First-principles data

trigonal tellurium (space group P3₁21) by PW91 -> volume 35 Å³ per atom [expt.: volume = 33.77 Å³/atom (diffraction)]
W₃Mo₂N₅ (space group Cm), +0.5% biaxial strain parallel to (100) by PET-OMat-S (machine-learned potential) -> volume 10 Å³ per atom
RbNbN₂ (space group R-3m) by PET-OMat-S (machine-learned potential) -> formation energy -0.6 eV per atom
Co₃Pd₃In₂Bi₂ (space group Pmm2) by PET-OMat-S (machine-learned potential) -> shear modulus (Hill average) 25.50 GPa, Young's modulus (Hill average) 70.33 GPa
SrCr3Bi4O12 (space group Im-3) by PBE+U -> lattice constant a 8.318 Å
Nb₅C₂N₃ (space group R-3m), at a pressure of 2 GPa by SevenNet-l3i5 (machine-learned potential) -> volume 11 Å³ per atom
HfMoN2 (space group P-6m2) by PET-OMat-S (machine-learned potential) -> shear modulus (Hill average) 182.4 GPa, Young's modulus (Hill average) 454.7 GPa, elastic constant C11 519.0 GPa, elastic constant C12 161.0 GPa, elastic constant C13 175.0 GPa, elastic constant C33 645.4 GPa
thiospinel FeNi₂S₄, +1.5% equibiaxial strain in (111), other strain components zero by PBEsol -> calculated band gap 0.0 eV
Zn₅HgS₃Te₃ (space group P3m1) by Stillinger-Weber (force field) -> volume 25 Å³ per atom
RuRh (space group P2/m) by PET-OMat-S (machine-learned potential) -> volume 14 Å³ per atom
gallium monosulfide (space group F-43m) by PBE+D3(BJ) -> volume 25 Å³ per atom [expt.: GaS (P63/mmc): volume = 21.57 Å³/atom (diffraction)]
CdIn2Se4 (space group I-42m), +2.4% biaxial strain in the (001) plane by PBEsol -> calculated smallest direct gap 0.647 eV [expt.: unstrained CdIn2Se4 (pseudocubic, P-42m): smallest direct gap = 1.72 eV (300 K, optical)]
TaSbO₅ (space group P2/m), +0.8% biaxial strain parallel to (001) by PBE -> energy relative to the unstrained cell 1.943 meV/atom, mean in-plane stress, positive in tension 2.913 GPa
TlYS₂ (space group R-3m) by r2SCAN -> calculated smallest direct gap 2.959 eV
MnPtPd₂Ni₄ (space group Pmmm) by MACE-MPA-0 (machine-learned potential) -> formation energy -0.1 eV per atom
NbGeO₄ (space group P2/c) by PBEsol -> volume 10 Å³ per atom